{"compound": "Hf2O6Ti", "space_group": "C2/c", "system": "(110) facet", "method": "r²SCAN+U", "surface energy [J/m2]": 1.28}
{"compound": "A15 niobium-germanium", "system": "(111) facet", "method": "r2SCAN", "surface energy [J/m2]": 2.03}
{"compound": "O5SbV", "space_group": "C2/c", "method": "r²SCAN+rVV10", "computed E_gap [eV]": 2.36}
{"compound": "Hf2N3O2Ta", "space_group": "Cmcm", "system": "pair: Hf Ta", "method": "a learned potential, in random cells that it relaxed and DFT didn't", "E_ord (MLIP energies, cells relaxed with the MLIP and not DFT) [meV per atom]": 1}
{"compound": "NiAs-type niobium monosulfide", "space_group": "P6_3/mmc", "system": "(10-12) facet", "method": "r2SCAN", "surface energy [J/m2]": 0.79}
{"compound": "V3TcMn2", "space_group": "Cmmm", "method": "r2SCAN", "G [GPa]": 97, "E-modulus [GPa]": 232}
{"compound": "CuNiP6", "space_group": "Pn-3", "system": "(110) facet", "method": "RPBE", "ΔE_H (RPBE) [eV]": -0.18}
{"compound": "Ba3Cu2In2O5Se2", "space_group": "I4/mmm", "method": "HSE06", "computed E_gap [eV]": 0.98, "expt.": "band gap = 1.32 eV (powder, diffuse reflectance)"}
{"compound": "AlHf2MnNb5O24Sc3", "space_group": "P-1", "method": "r2SCAN", "remark": "the magnetic order is undecided", "site magnetic moment (max.) [μB]": 3.24, "saturation magnetization [T]": 0.11, "ferromagnetic stabilization energy relative to the lowest competing magnetic order [meV per magnetic atom]": 0.0}
{"compound": "K3Ta8Te4Se6S6", "space_group": "P-6m2", "method": "r2SCAN", "remark": "the magnetic order is undecided", "net spin moment [μB/atom]": 0.00}
{"compound": "MgRb2Se2SiTe2", "space_group": "P2_12_12", "method": "r²SCAN+rVV10", "volumetric mass density [g/cm3]": 4.23, "formation energy with respect to competing phases [meV per atom]": 23, "E_coh [eV atom⁻¹]": 3.38}
{"compound": "GeNi4Y", "space_group": "P6_222", "system": "(10-10) facet", "method": "r2SCAN", "remark": "on the Y3Ni2Ge side of (10−10)", "r2SCAN E_act for surface dissociation of NH3 (gas-phase initial state) [eV]": 0.00}
{"compound": "Ba6Hf3O14", "space_group": "C2/m", "method": "r²SCAN+rVV10", "formation energy per atom [eV atom⁻¹]": -3.21}
{"compound": "MnO24P5Sn4", "space_group": "P1", "method": "r²SCAN+rVV10", "G [GPa]": 33, "E-modulus [GPa]": 83}
{"compound": "NiO8Tc2", "space_group": "P2_13", "method": "r²SCAN+U", "formation energy per atom [eV atom⁻¹]": -1.54}
{"compound": "AlNiSc", "space_group": "Cmcm", "system": "(110) facet, spin-restricted", "method": "r2SCAN", "work function φ [eV]": 3.54}